Computed values

Within PW91, a sheet of Ga2TeSe (space group R3m) (3 layers) is found to have a calculated Eg of 0.57 eV. In the lab, GaTe0.5Se0.5 (alloy, monoclinic, C2/m) shows a band gap of 1.8 eV (nanostructure, photoluminescence).
Within LDA, the ordered PdGe₀.₅Si₀.₅ (001) surface (space group P2₁/m, monoclinic) (18.9 Å thick layer) is found to have a calculated Eg of 0.00 eV.